Compound, Space group, Case, lab value, Method, Incompressibility [GPa]
cubic RbF, F-43m, -, "RbF (rocksalt, Fm-3m): bulk modulus = 26.2 GPa (293 K)", r2SCAN meta-GGA, 20
tetragonal Pb₂ZrTiO₆, P4/mmm, -, "PbZr0.5Ti0.5O3 (alloy): bulk modulus = 76 GPa (ceramic, sample possibly porous)", DFT (PBEsol), 179
TaNb4P5, P-6m2, -, -, PET-OMAD-S (machine-learned potential), 179
δ-NbN, -, P = 9 GPa, "NbN (Fm-3m) at ambient pressure: bulk modulus = 292 GPa (single crystal, from measured single-crystal elastic constants)", DFT (PBEsol), 374
trigonal LaBiS₃, P3m1, -, -, DFT (PBE), 54
NbRu11, R32, -, -, GFN1-xTB (tight binding), 210
rhombohedral W₃CP₂, R32, constrained to the Ta₃CP₂ lattice, -, PET-OMat-S (machine-learned potential), 172
tetragonal Mg₂SSe, P-4m2, -, -, DFT (PBEsol), 53
Ruddlesden-Popper Ba₂ZrO₄, I4/mmm, -, -, DFT (PBEsol), 118
hexagonal TiGeC₂, P6₃mc, -, -, PET-OMat-S (machine-learned potential), 157
orthorhombic CuIn₄, Ccce, -, -, MACE-MPA-0 (machine-learned potential), 42
Sn2GeSi5, Cm, -, -, DFT (PBE), 64